{"compound": "NaAgF2", "space_group": "R-3m", "method": "DFT-HSE06", "calculated electronic band gap [eV]": 3.64}
{"compound": "CsHg2GaSe4", "space_group": "I222", "system": "(001) facet, 9.1 Å film", "method": "DFT (LDA)", "calculated electronic band gap [eV]": 1.63}
{"compound": "HfSSe", "space_group": "P2_1/m", "method": "HSEsol", "calculated electronic band gap [eV]": 1.20}
{"compound": "Nb2CrFe3", "space_group": "P6_3/mmc", "system": "(10-10) facet, 4.2 Å film", "method": "DFT-PBEsol", "calculated electronic band gap [eV]": 0.00}
{"compound": "Hf4GaGeC2", "space_group": "P-6m2", "system": "(11-20) facet, 8.2 Å film", "method": "DFT-r2SCAN", "calculated electronic band gap [eV]": 0.00}
{"compound": "IrCo2Ga", "space_group": "F-43m", "method": "HSE12s", "calculated electronic band gap [eV]": 0.00}
{"compound": "La5NS4", "space_group": "R-3m", "method": "DFT-HSE06", "calculated electronic band gap [eV]": 0.00}
{"compound": "AgSbSe", "space_group": "Pnma", "system": "(010) surface, 10.7 Å film", "method": "MS-B86bl", "calculated electronic band gap [eV]": 0.00}
{"compound": "Cs2AgFeCl6", "space_group": "Fm-3m", "experiment": "band gap = 1.6 eV (cubic double perovskite, UV-Vis diffuse reflectance)", "method": "DFT-HSE06", "remark": "not the ground state", "calculated electronic band gap [eV]": 2.04}
{"compound": "BaCuPd2O4", "space_group": "Ama2", "method": "DFT-PBEsol", "calculated electronic band gap [eV]": 0.00}
{"compound": "Ba4PtP", "space_group": "C2/c", "system": "(001) facet, 12.7 Å film", "method": "DFT-HSE06", "calculated electronic band gap [eV]": 0.00}
{"compound": "lutetium vanadate", "space_group": "P2/c", "system": "(001) facet, 7.6 Å film", "experiment": "bulk LuVO4 (I41/amd): band gap = 3.76 eV (optical absorption)", "method": "r²SCAN-L", "calculated electronic band gap [eV]": 2.49}